Simulation summary

Task: estimate the r2SCAN result for Sn2Mg6Ge (P-3m1).
Answer: volume per atom 24 Å3/atom

Q: What does r2SCAN give for PdMnHf2 (Fm-3m)?
A: The volume per atom is 17 Å3/atom.

Task: estimate the r2SCAN result for TiFeCo2 (P4/mmm).
Answer: volume per atom 12 Å3/atom

Task: estimate the r2SCAN result for Co5Ni4Pt (P1).
Answer: volume per atom 11 Å3/atom

Q: What does r2SCAN give for InPd6Mg (I4mm)?
A: The volume per atom is 16 Å3/atom.

Task: estimate the r2SCAN result for W2DyLiO8 (P2/c).
Answer: volume per atom 12 Å3/atom

Q: What does r²SCAN+U give for Am3Cr4LuO12 (Pm)?
A: The volume per atom is 11 Å3/atom.

Task: estimate the r2SCAN result for U2CaSrO8 (R-3m).
Answer: volume per atom 13 Å3/atom

Q: What does r2SCAN give for Pt9Pd2Ir (P4/mmm)?
A: The volume per atom is 15 Å3/atom.

Q: What does r²SCAN+U give for Li2UF5 (Pmmn)?
A: The volume per atom is 13 Å3/atom.

Q: What does r2SCAN give for RaB2C2 (I4/mcm)?
A: The volume per atom is 14 Å3/atom.

Q: What does r²SCAN+U give for Fe2YBa3O9 (P-3m1)?
A: The volume per atom is 13 Å3/atom.

Q: What does r2SCAN give for PtTbP (P-6m2)?
A: The volume per atom is 19 Å3/atom.

Task: estimate the r²SCAN+rVV10 result for RbAg3ZrSe4 (P-43m).
Answer: volume per atom 31 Å3/atom

Q: What does r2SCAN give for Nb2Ba2TeO10 (Pbca)?
A: The volume per atom is 15 Å3/atom.
In the lab, it shows a volume of 14.90 Å³/atom (diffraction).

Q: What does r2SCAN give for Ir2LaGe4 (Pnma)?
A: The volume per atom is 18 Å3/atom.

Q: What does r2SCAN give for In2Pd2Sr (P4/nmm)?
A: The volume per atom is 24 Å3/atom.

Q: What does r2SCAN give for Zn4Cu3Mn (Pmma)?
A: The volume per atom is 13 Å3/atom.

Q: What does r2SCAN give for AlMgY (Imma)?
A: The volume per atom is 23 Å3/atom.

Task: estimate the r2SCAN result for Ag4Ca2SrBa (R-3m).
Answer: volume per atom 29 Å3/atom

Task: estimate the r²SCAN+rVV10 result for K3NdAc2Te6 (C2/m).
Answer: volume per atom 39 Å3/atom

Task: estimate the r²SCAN+rVV10 result for TcK2I4Cl2 (C2/m).
Answer: volume per atom 34 Å3/atom

Q: What does r2SCAN give for YLaPS (R3m)?
A: The volume per atom is 24 Å3/atom.

Q: What does r²SCAN+U+rVV10 give for K2CaVCl6 (Fm-3m)?
A: The volume per atom is 27 Å3/atom.

Q: What does r²SCAN+U give for BiCuP2O8 (P21/m)?
A: The volume per atom is 13 Å3/atom.

Task: estimate the r²SCAN+rVV10 result for MnSbS3 (Pnma).
Answer: volume per atom 21 Å3/atom

Task: estimate the r²SCAN+rVV10 result for CaSrSe2 (R-3m).
Answer: volume per atom 28 Å3/atom

Q: What does r²SCAN+rVV10 give for InBaCl3 (P21/m)?
A: The volume per atom is 32 Å3/atom.

Task: estimate the r2SCAN result for Mg4RhPtSn2 (P-6m2).
Answer: volume per atom 19 Å3/atom

Task: estimate the r2SCAN result for SnRu5Ti4 (P4/mmm).
Answer: volume per atom 15 Å3/atom

Q: What does r²SCAN+rVV10 give for MgRb3Cl5 (I4/mcm)?
A: The volume per atom is 30 Å3/atom.

Q: What does r²SCAN+rVV10 give for Sn4BiTe3 (I4/mmm)?
A: The volume per atom is 31 Å3/atom.